First-principles data

At the HSE06+D3 level, B$_{31}$BiN$_{32}$ [No. 44] (remark: the magnetic order is undecided) shows a largest atomic moment of 0.18 μB and a magnetisation of 0.04 T.
At the DFT-r2SCAN level, Ge$_2$La$_4$Sb [No. 122] (remark: the magnetic order is undecided) shows a largest atomic moment of 0.05 μB, a magnetisation of 0.03 T, a size of the spin polarisation at Fermi level of 21 % and a lead of parallel spins over the best other order of 1 meV per magnetic atom.
According to DFT-r2SCAN, Fe$_3$GeRh$_4$ [No. 229] has a largest atomic moment of 3.38 μB, a magnetisation of 0.00 T, a size of the spin polarisation at Fermi level of 0.00 % and a lead of parallel spins over the best other order of -9 meV per magnetic atom.
At the DFT-r2SCAN level, LaMn$_2$O$_8$Sr$_3$ [No. 38] (remark: the magnetic order is undecided) shows a largest atomic moment of 2.97 μB, a magnetisation of 0.44 T, a size of the spin polarisation at Fermi level of 100 % and a lead of parallel spins over the best other order of 1 meV per magnetic atom.
According to DFT-PBEsol, CCo$_3$Nb$_3$ [No. 227] has a largest atomic moment of 0.86 μB, a magnetisation of 0.17 T, a size of the spin polarisation at Fermi level of 25 % and a lead of parallel spins over the best other order of 22 meV per magnetic atom.
At the r²SCAN+U level, MnNiO$_7$P$_2$ [No. 5] shows a largest atomic moment of 4.24 μB, a magnetisation of 0.00 T and a lead of parallel spins over the best other order of -3 meV per magnetic atom.
At the DFT-r2SCAN level, Hf4VN4 [I4/m] shows a largest atomic moment of 1.33 μB, a magnetisation of 0.13 T, a size of the spin polarisation at Fermi level of 57 % and a lead of parallel spins over the best other order of 4 meV per magnetic atom.
According to DFT-r2SCAN, cubic O$_3$SrV [No. 221] has a largest atomic moment of 0.82 μB, a magnetisation of 0.21 T, a size of the spin polarisation at Fermi level of 99 % and a lead of parallel spins over the best other order of 4 meV per magnetic atom.
At the DFT-r2SCAN level, Hf14ZrWO32 [P1] (remark: the magnetic order is undecided) shows a largest atomic moment of 0.89 μB, a magnetisation of 0.04 T and a lead of parallel spins over the best other order of 0.0 meV per magnetic atom.
At the DFT-r2SCAN level, Co$_6$P$_4$Ti [No. 187] shows a largest atomic moment of 0.72 μB, a magnetisation of 0.38 T, a size of the spin polarisation at Fermi level of 62 % and a lead of parallel spins over the best other order of 14 meV per magnetic atom.
Experimentally, CaGeMn (P4/nmm) has an ordered moment of 3.34 μB (powder, for Mn, neutron diffraction). At the DFT-r2SCAN level, CaGeMn [No. 129] shows a largest atomic moment of 3.91 μB, a magnetisation of 0.00 T and a lead of parallel spins over the best other order of -320 meV per magnetic atom.
At the DFT-r2SCAN level, Cu$_{15}$Mo$_8$O$_{32}$Ti [No. 1] (remark: the magnetic order is undecided) shows a largest atomic moment of 0.37 μB, a magnetisation of 0.02 T and a lead of parallel spins over the best other order of 0.0 meV per magnetic atom.
According to r²SCAN+rVV10, Ac2InTe [Cmcm] has a largest atomic moment of 0.08 μB, a magnetisation of 0.00 T, a size of the spin polarisation at Fermi level of 0.00 % and a lead of parallel spins over the best other order of -6 meV per magnetic atom.
According to DFT-r2SCAN, CY$_4$ [No. 164] (remark: the magnetic order is undecided) has a largest atomic moment of 0.34 μB, a magnetisation of 0.13 T, a size of the spin polarisation at Fermi level of 9 % and a lead of parallel spins over the best other order of 0.0 meV per magnetic atom.
At the r²SCAN+rVV10 level, GdO$_9$V$_3$ [No. 15] (remark: the magnetic order is undecided) shows a largest atomic moment of 6.85 μB, a magnetisation of 0.34 T and a lead of parallel spins over the best other order of 0.0 meV per magnetic atom.
Measurements on AuSb2U (P4/nmm) find a saturation moment per atom of 0.2 μB (1.9 K, spontaneous magnetization). According to r²SCAN+rVV10, AuSb$_2$U [No. 129] (remark: the magnetic order is undecided) has a largest atomic moment of 2.51 μB, a magnetisation of 0.32 T and a size of the spin polarisation at Fermi level of 63 %.
According to r²SCAN+rVV10, Ag$_3$Zr$_2$ [No. 129] has a largest atomic moment of 0.32 μB, a magnetisation of 0.00 T, a size of the spin polarisation at Fermi level of 0.00 % and a lead of parallel spins over the best other order of -4 meV per magnetic atom.
According to r²SCANh, Co$_3$Mo$_3$N [No. 227] has a largest atomic moment of 2.14 μB, a magnetisation of 0.91 T and a lead of parallel spins over the best other order of 95 meV per magnetic atom.
At the DFT-r2SCAN level, LiLaAl [Imma] (remark: the magnetic order is undecided) shows a largest atomic moment of 0.07 μB, a magnetisation of 0.04 T and a size of the spin polarisation at Fermi level of 12 %.
At the DFT-r2SCAN level, AsCoMn [No. 62] shows a largest atomic moment of 3.70 μB, a magnetisation of 0.90 T, a size of the spin polarisation at Fermi level of 7 % and a lead of parallel spins over the best other order of 30 meV per magnetic atom.
According to r²SCAN+U, CaNi8Co3(PO4)8 [P1] (remark: the magnetic order is undecided) has a largest atomic moment of 2.62 μB, a magnetisation of 0.14 T and a lead of parallel spins over the best other order of -4 meV per magnetic atom.
At the r²SCAN+U level, Mn$_3$Ni$_2$O$_8$ [No. 186] (remark: the magnetic order is undecided) shows a largest atomic moment of 2.58 μB, a magnetisation of 0.00 T and a lead of parallel spins over the best other order of -31 meV per magnetic atom.
According to r²SCAN+U, CrCu$_{15}$Lu$_{16}$O$_{48}$ [No. 1] (remark: the magnetic order is undecided) has a largest atomic moment of 1.62 μB, a magnetisation of 0.04 T and a lead of parallel spins over the best other order of 0.0 meV per magnetic atom.
According to DFT-r2SCAN, Co$_{24}$Ir$_7$MgSc$_{16}$ [No. 12] (remark: the magnetic order is undecided) has a largest atomic moment of 1.64 μB, a magnetisation of 0.00 T, a size of the spin polarisation at Fermi level of 0.00 % and a lead of parallel spins over the best other order of -3 meV per magnetic atom.